Computed values

formula, space group, case, measured, functional, V/N [A^3/atom]
Ag2CuAsTe4, I-4, ε_biax = -1% in the (110) plane, -, HISS, 29.3
ordered Zn0.5Cd0.5P2, Pc, -, -, DFT-PBEsol, 21.0
Ag3TaS3Se, R3m, -, -, r2SCANh+SOC, 28.8
CdGeN2, I-42d, -, -, WC, 13.2
MnAl5, P-62m, ε_biax = +1.5% in the (0001) plane, -, SCAN, 14.3
α-Ti, P6_3/mmc, ε_biax = -1.2% in the (10-10) plane, unstrained Ti (P63/mmc): volume = 17.66 Å³/atom (diffraction), EAM (force field), 17.4
Co3CuAl2, P4mm, ε_biax = -3% in the (001) plane, -, DFT-r2SCAN, 11.4
ordered ZnS0.5Se0.5, P3m1, +2.25% uniaxial strain parallel to [0001], -, MACE-MPA-0 (machine-learned potential), 22.3
CsZn4P3, P4/mmm, +2.4% uniaxial strain parallel to [001], "unstrained CsZn4P3 (P4/mmm): volume = 21.56 Å³/atom (200 K, diffraction)", PBEsol+D3(BJ), 19.8
TiNiSi, C2/m, -, TiNiSi (Pnma): volume = 13.19 Å³/atom (diffraction), DFT-PBEsol, 13.0
ordered CdS0.25Se0.75, Pmn2_1, P = 4.5 GPa, -, DFT-PBEsol, 25.4
HfSn3S6Te2, P3m1, -, -, rVV10, 25.6